Within HSE, neutral v_S (next to 1 Sc and 5 Y) in ScY4S5 (space group I4/mmm, No. 139) (50-atom cell) is found to have a D(E) averaged from about 0.4 eV below to about 0.4 eV above EF of 0.404 states/eV per atom.
Within LDA, Al_Hg (site 3 of 4) in Hg4Mg2Se3Te3 (space group P1, No. 1) (1 in 12) (remark: doubtful: it includes the strain energy of another functional's geometry) is found to have an energy of substitution of -0.67 eV.
Within GGA-PBEsol, Ru2HoSi2 (space group I4/mmm, No. 139) is found to have a cell parameter a of 4.140 Å, a c-axis lattice parameter of 9.484 Å, a crystal density of 8.646 g/cm^3, a mean nearest-neighbor separation of 2.514 Å and a smallest interatomic separation of 2.356 Å. In experiments on it, a = 4.148, c = 9.516 Å (diffraction).
A neutral O interstitial in LiLuNiSn (space group F-43m) (32-atom cell) was studied in GGA-PBEsol, where its calculated gap between the highest occupied and lowest unoccupied levels equals 0.143 eV.
GaAlFe3Re3 (space group Fmmm, No. 69) was studied in optPBE-vdW, where its D(E) averaged from about 0.4 eV below to about 0.4 eV above EF equals 0.964 states/eV per atom, its spin polarization near EF equals -13.59 % and its largest atomic spin magnetic moment equals 2.309 μB.
Within PET-OMAD-S (machine-learned potential), Ga2Pt2ScCa (space group P-3m1, No. 164) is found to have a single-crystal elastic constant C44 of 25.35 GPa, a VRH Poisson's ratio of 0.332, an isotropic aggregate VP of 3.667 km s⁻¹, a transverse wave speed cT in a polycrystalline solid of 1.838 km s⁻¹ and a Debye characteristic temperature from elastic data of 230.6 K.
Within PET-MAD-S 1.6 (machine-learned potential), ZnLaSi (space group I41md, No. 109) is found to have an atomic volume of 22.6 Å³ per atom.
Within PET-OMAD-S (machine-learned potential), neutral v_S (site 2 of 4) in ordered Sn0.8Ge0.2S0.8Se0.2 (space group Cm, No. 8) (30-atom cell, from the pure elements) is found to have a formation energy E_f of 1.65 eV.